Simulation summary

ordered Mg0.5Zn0.5O (P4/nmm), periodic 2/2 multilayer; rigid-ion Morse (force field); volume: 9.3 Å³ per atom
C15 LaNi2; MACE-MPA-0 (machine-learned potential); volume: 16.6 Å³ per atom; vs experimental value: volume 15.86 Å³/atom (diffraction)